* ordered W₀.₅Mo₀.₅O₃ in P2₁, -2% biaxial strain in the (001) plane: DFT (PBEsol) calculated direct gap Eg,dir 1.391 eV
* gallium arsenide, +0.8% uniaxial strain along [110]: r2SCAN0 calculated direct gap Eg,dir 1.835 eV [experiment: unstrained GaAs (F-43m): band gap = 1.42 eV (298 K, direct)]
* GeSb₂SeTe₃, nanosheet: PW91 calculated direct gap Eg,dir 0.557 eV
* ordered Ti₀.₅Zr₀.₅S₂ in P3m1, +1.5% uniaxial strain along [11-20], other dimensions held: GW (G0W0@PBE) calculated direct gap Eg,dir 1.414 eV
* cesium iodide in Pm3̄m, on the lattice of CsBr: HSE06@PBE calculated direct gap Eg,dir 4.923 eV [experiment: unstrained CsI (Pm-3m): band gap = 6.2 eV]
* antimony trisulfide in R3̄m, -1.2% biaxial strain in the (0001) plane: HSE06 hybrid DFT calculated direct gap Eg,dir 0.583 eV [experiment: unstrained Sb2S3 (Pnma): smallest direct gap = 1.72 eV (single crystal, optical absorption)]
* LaYAl₂O₆ in R32: HSE06@PBE calculated direct gap Eg,dir 6.731 eV
* rock-salt aluminum nitride: r2SCAN meta-GGA calculated direct gap Eg,dir 6.624 eV [experiment: AlN (F-43m): smallest direct gap = 5.93 eV (film, spectroscopic ellipsometry)]
* Y₃GeN₃O₂ in Fmm2, on the lattice of La3GeN3O2: DFT (PBEsol) (remark: doubtful: a control may not isolate what it is meant to, or may not be quite as described) calculated direct gap Eg,dir 2.531 eV
* Ba3ZrSn2O9 in P-3m1: PBE0@PBE calculated direct gap Eg,dir 5.622 eV
* h-boron nitride: DFT (PBEsol) calculated direct gap Eg,dir 3.470 eV [experiment: BN (hexagonal (h-BN), P63/mmc): smallest direct gap = 6.45 eV (film, doped, 300 K, photocurrent excitation spectroscopy)]
* ordered KTa₀.₅Nb₀.₅O₃ in Amm2, -0.75% biaxial strain in the (001) plane: DFT (PBEsol) calculated direct gap Eg,dir 1.957 eV
* orthorhombic zinc monoarsenide, +2.4% uniaxial strain along [010]: PBE+D3(BJ) (remark: doubtful: the k-points may have missed a band edge, or a crossing of bands) calculated direct gap Eg,dir 0.469 eV
* cadmium telluride: PBE0 calculated direct gap Eg,dir 1.737 eV [experiment: band gap = 1.5 eV (zinc blende)]
* hafnium germanate in R3̄m: r2SCAN meta-GGA calculated direct gap Eg,dir 2.505 eV
* ZrSi₃O₈ in P2/m: HSE06@PBE calculated direct gap Eg,dir 3.272 eV
* BiSbSe3, sheet, +3% biaxial strain in its plane: HSEsol calculated direct gap Eg,dir 1.068 eV
* AgCuCl2 in P3m1, at 6 GPa: PBE+D4 calculated direct gap Eg,dir 0.465 eV
* Ge2SSe in P21/m, +0.75% uniaxial strain along [010]: GW (G0W0@PBE) calculated direct gap Eg,dir 1.441 eV [experiment: unstrained Ge2SSe (alloy, Pnma): smallest direct gap = 1.38 eV (polarised absorption and photoreflectance)]
* niobium iron antimonide half-Heusler: MS2 calculated direct gap Eg,dir 1.420 eV
* yttrium tantalate in I4̄m2: HSE06@PBE calculated direct gap Eg,dir 4.854 eV [experiment: YTaO4 (C2/c): optical gap = 5.0 eV (single crystal, absorption edge from Tauc plots of polarized transmittance)]
* scandium niobate in Cmmm: GW (G0W0@LDA) calculated direct gap Eg,dir 3.658 eV [experiment: ScNbO4 (monoclinic wolframite-type, P2/c): band gap = 4.8 eV (powder, UV-vis diffuse reflectance)]
* Mg₃Cd₄SeTe₆ in Cm, -1% biaxial strain in the (001) plane: HSE06@PBE calculated direct gap Eg,dir 2.014 eV
* Mg2TiSiO6 in R3, at 9 GPa: r2SCAN0 calculated direct gap Eg,dir 6.375 eV
* Cu3TaTe4 in P-43m: HSE06 hybrid DFT calculated direct gap Eg,dir 2.314 eV
* NaBa₂LaTi₄O₁₂ in P4/mmm: PBE0 calculated direct gap Eg,dir 3.973 eV
* Ge₂OF₂ in C2/m: GW (G0W0@PBEsol) calculated direct gap Eg,dir 4.884 eV
* bismuth oxyselenide in I4/mmm, -0.75% uniaxial strain along [001]: HSEsol calculated direct gap Eg,dir 1.994 eV
* Al₂BN₃ in P3m1, at 2 GPa: DFT (PBE) calculated direct gap Eg,dir 4.621 eV
* indium(I) iodide in Cmcm: HSE06@PBE calculated direct gap Eg,dir 1.837 eV
* α-sodium aluminate in R3̄m: revPBE calculated direct gap Eg,dir 5.168 eV
* sodium chloride in P6₃/mmc: HSE06@PBE calculated direct gap Eg,dir 6.104 eV [experiment: NaCl (rock-salt, Fm-3m): band gap = 8.5 eV (approximate)]